| formula | symmetry | case | theory | theoretical direct gap E$_{g}$,dir [eV] | experiment |
|---|---|---|---|---|---|
| ordered Sc$_{0.5}$Al$_{0.5}$N | P3m1 | - | r2SCANh | 3.936 | - |
| PbSSeSn | Amm2 | -3% uniaxial strain along [100] | HSE06@PBE | 1.045 | - |
| ordered Hf$_{1.5}$Zr$_{1.5}$N$_{2}$O$_{3}$ | Cm | +3% uniaxial strain along [010] | PBE | 2.924 | - |
| I$_{2}$NbP$_{2}$Sc | Pm | - | GW (G0W0@PBE) | 1.415 | - |
| wurtzite FH$_{4}$N | - | +6.75% shear strain between [1-100] and [0001] | r2SCAN | 6.777 | - |
| beta-silver bismuth selenide | - | +3% uniaxial strain along [0001], other dimensions held | HSE06@PBE | 1.389 | - |
| ordered Si$_{0.5}$Ge$_{2.5}$N$_{4}$ | Pm | +2% biaxial strain in the (001) plane | HSE06@PBE | 3.317 | - |
| GaLu$_{5}$N$_{8}$Y$_{2}$ | P4/mmm | - | r2SCAN | 0.508 | - |
| InN | F-43m | at 4.5 GPa | PBE0 | 1.145 | InN (zincblende, F-43m) at ambient pressure: band gap = 0.61 eV (direct) |
| BInN$_{2}$ | P3m1 | - | PBE0 | 2.575 | - |
| Al$_{4}$NP$_{3}$ | P$\bar{4}$3m | - | GW (G0W0@PBE) | 1.338 | - |
| Sc2F3Cl3 | P-6m2 | - | HSE06 | 3.773 | - |
| InGaSc2N4 | P-42m | - | HSE06 | 3.139 | - |
| NaRb3H4 | Pmmm | -1% uniaxial strain along [010] | r2SCAN | 2.830 | - |
| CdZnI4 | - | sheet | PBEsol | 2.233 | - |
| Cd$_{5}$S$_{5}$SeZn | P3m1 | at 0.5 GPa | HSE06@PBE | 1.628 | - |
| ordered Mg$_{0.5}$Cd$_{0.5}$Se | R3m | - | LDA | 1.015 | - |
| SSe$_{5}$Sn$_{3}$ | R3 | +1.5% biaxial strain in the (0001) plane | HSE06@PBE | 1.188 | unstrained SSe5Sn3 (alloy, P-3m1): optical gap = 1.41 eV (300 K, piezoreflectance) |
| ordered CsSnCl$_{1.5}$Br$_{1.5}$ | P$\bar{4}$m2 | +3.6% uniaxial strain along [100] | HSE06@PBE | 1.371 | unstrained CsSnCl1.5Br1.5 (alloy, Pm-3m): band gap = 2.26 eV (diffuse reflectance) |
| h-boron nitride | - | -2.4% biaxial strain in the (0001) plane | r2SCAN+rVV10 | 4.350 | BN (hexagonal (h-BN), P63/mmc): smallest direct gap = 6.45 eV (film, doped, 300 K, photocurrent excitation spectroscopy) |
| Cl$_{3}$Cs$_{4}$P$_{3}$ | Cm | - | HSE06 | 1.345 | - |
| Al$_{2}$AsGaP$_{2}$ | P3m1 | - | HSE06@PBE | 2.302 | - |
| baddeleyite-type NOTa | - | -2.4% uniaxial strain along [001] | HSE06@PBE | 3.332 | unstrained NOTa (P21/c): smallest direct gap = 2.67 eV (powder, optical) |
| ordered CuIn$_{0.5}$Ga$_{0.5}$O$_{2}$ | P$\bar{3}$m1 | - | RPBE | 0.751 | - |